Hf₄Sc₂FeSb₂ in Amm2; PBEsol; mean distance from Hf to its 2 nearest neighbours: 2.801 Å
GaAlO3 in R3c; PBE (remark: doubtful: it includes the strain energy of another functional's geometry); energy of formation: -2.38 eV per atom
BaIr2P2 in I4/mmm; PET-OMAD-S (machine-learned potential); volume: 19.5 Å³ per atom [experiment: volume 19.58 Å³/atom (diffraction)]
CsRbNa₂H₄O₄ in Cm; SevenNet-0 (machine-learned potential); highest zone-centre vibration of the computed cell: 3758 cm⁻¹
Pb₄SnSe₅ in R3̄m; r2SCAN (remark: doubtful: it includes the strain energy of another functional's geometry); energy of formation: -0.62 eV per atom
Pt3S2Se4 in Cm, (010) surface, 7.4 Å film; PBE (remark: doubtful: it includes the strain energy of another functional's geometry); surface energy: 1.01 J/m²
GaAl₃O₆ in R3; revPBE; calculated widest gap near the Fermi level: 4.566 eV; calculated gap between filled and empty levels: 4.566 eV [experiment: GaAl3O6 (alloy, R-3c): band gap 7.88 eV (film, XPS energy-loss onset)]
BaI2 in P31m; HSEsol; calculated widest gap near the Fermi level: 3.942 eV; calculated gap between filled and empty levels: 3.942 eV
K₃AuGe₄ (100) surface in Pmmn, 6.6 Å film; PBEsol; ionization potential: 2.87 eV
Ga₃NO₃ in R3̄m, neutral Ga vacancy (next to 6 O), 28-atom cell, from the pure elements; PET-OMat-S (machine-learned potential); defect formation energy: 7.08 eV
Mo2SSe3 in P2/m, sheet, 1 layer; PBE (remark: doubtful); ionization potential: 5.20 eV
TiNbRu₄Al₂ in R3̄m; SevenNet-l3i5 (machine-learned potential); bulk modulus: 203 GPa